Simulation summary

barium cuprate in P4/nmm | r²SCAN | volume: 14.8 Å3/atom
Zn4HgSeTe4 in P1, +2.4% biaxial strain in the (001) plane | vdW-DF-cx | electron effective mass: 0.06 mₑ
InB7P6As2 in P3m1, biaxial ε_∥ = +1.6%, (0001) plane | r2SCAN+D3(BJ) | cell parameter a: 3.227 Å | c-axis length: 24.76 Å | volumetric mass density: 3.912 g/cm3 | average nearest-neighbor distance: 2.029 Å | minimum first-shell distance around P: 1.948 Å | longest center-to-vertex distance in the P coordination polyhedron: 1.981 Å
Pu2O2Se in P-3m1 | HSE | max. atomic spin moment m_s: 4.326 μ_B
C5FeS5 in C2/c | r2SCAN+rVV10 | theoretical VBM–CBM gap: 2.12 eV
SrIr2Si2 in I4/mmm, -1.5% uniaxial deformation along [100] | PET-OMAD-S (machine-learned potential) | total energy per atom referenced to zero strain: 2.840 meV per atom | uniaxial stress (+ tensile, − compressive): -3.369 GPa
scandia in P63/mmc | AM05 | volume: 12.1 Å3/atom [observed: Sc2O3 (Ia-3): volume 11.80 Å³/atom (diffraction)]
Nb3GaN in Cmcm, biaxial ε_∥ = +0.8%, (001) plane | MACE-MPA-0 (machine-learned potential) | volume: 14.6 Å3/atom
Li2InGaS4 in I-42m | GGA-PBEsol | ΔE_f: -0.99 eV per atom
In5N3As2 in I4/mmm, at 9 gigapascals | r²SCAN | density of electronic states g(E) within roughly 0.2 eV on either side of the Fermi level: 0.233 states/eV per atom
Ag2PtF6 in P-3m1, at the lattice parameters of K2PtF6 | GGA-PBEsol (remark: doubtful) | directional harmonic mean hole mass ⟨1/m_h*⟩⁻¹: 6.033 mₑ
MgAl2SnO6 in P-3m1, at 4.5 GPa | HSE06+D3 | theoretical VBM–CBM gap: 1.68 eV
L12 Pt3In in Pm-3m, +0.8% uniaxial strain along [110] | HSE | theoretical VBM–CBM gap: 0.00 eV [observed: unstrained Pt3In (Cu3Au type, Pm-3m): band gap 0 eV (a metal, no gap)]
La3GeN2 in I4/mmm | HSE | density of electronic states g(E) within roughly 0.2 eV on either side of the Fermi level: 0.375 states/eV per atom
Pb3HgTe4 in P4/mmm, at 4 GPa | r²SCAN (remark: doubtful) | real refractive index (589 nm): 4.628 | imaginary part of the refractive index at 589 nm: 4.071
infinite-layer SrCuO2 in P4/mmm, -1.5% uniaxial strain along [001] | HSE | theoretical VBM–CBM gap: 0.00 eV [observed: unstrained SrCuO2 (Cmcm): band gap 1.42 eV (single crystal, 300 K, polarized absorption)]
Cs2GeCl3Br in I4mm | evGW0@r2SCAN | theoretical E_g^dir: 3.017 eV
AlSr2NbO6 in P4/mmm | HSE06@PBE | theoretical VBM–CBM gap: 2.49 eV
In2Al3PAs4 in Imm2 | GW (G₀W₀@HSE06) | theoretical E_g^dir: 2.114 eV
Sr2MnF6 in Cmce, on the lattice of Sr2CuF6 | GGA-PBEsol | max. atomic spin moment m_s: 4.441 μ_B
YTi3N4 in P63/mmc | r2SCAN+SOC | density of electronic states g(E) within roughly 0.4 eV on either side of the Fermi level: 0.369 states/eV per atom
Zn2Hg2SSe3 in R3m | PBE0 | theoretical VBM–CBM gap: 1.31 eV
CsTcI6 in R-3m | r²SCAN | theoretical VBM–CBM gap: 0.00 eV
Be2CuInTe4 in I-42m | HSE | volumetric mass density: 5.581 g/cm3 | average nearest-neighbor distance: 2.532 Å | cell parameter a: 5.906 Å | c-axis length: 12.06 Å | In-site bond length averaged over the 4 nearest neighbours: 2.775 Å
GeNb2C2Sn in I-4m2 | GGA-PBEsol | ΔE_f: 0.67 eV per atom
Pb2AuO2I in R-3m | MACE-MPA-0 (machine-learned potential) | ΔE_f: -0.82 eV per atom
Al5Ga3Sb4As4 in Cm | r2SCAN+D4 | volume: 26.2 Å3/atom
Mn3Pt2PdNi2 in Pmmm | LDA | magnetic moment per atom: 1.55 μB per atom
Cs2NaInClF5 in I4mm | PET-OMat-S+D3(BJ) (machine-learned potential) | compression modulus: 30 GPa
Sn4GeSi3 in Cm, biaxial ε_∥ = +1.6%, (001) plane | r²SCAN | density of electronic states g(E) within roughly 0.2 eV on either side of the Fermi level: 0.037 states/eV per atom | total energy per atom referenced to zero strain: 4.743 meV per atom | mean biaxial stress (tension positive): 1.757 GPa
MgLa2Zn3 in P4/mmm, sheared by +4.5% between the [110] and [001] axes | HSE | theoretical VBM–CBM gap: 0.00 eV
Al2Cu3 in R-3m | PET-OMat-S (machine-learned potential) | ΔE_f: -0.03 eV per atom [observed: Al2Cu3 (phase not stated): formation enthalpy -26.2 kcal/mol (298 K)]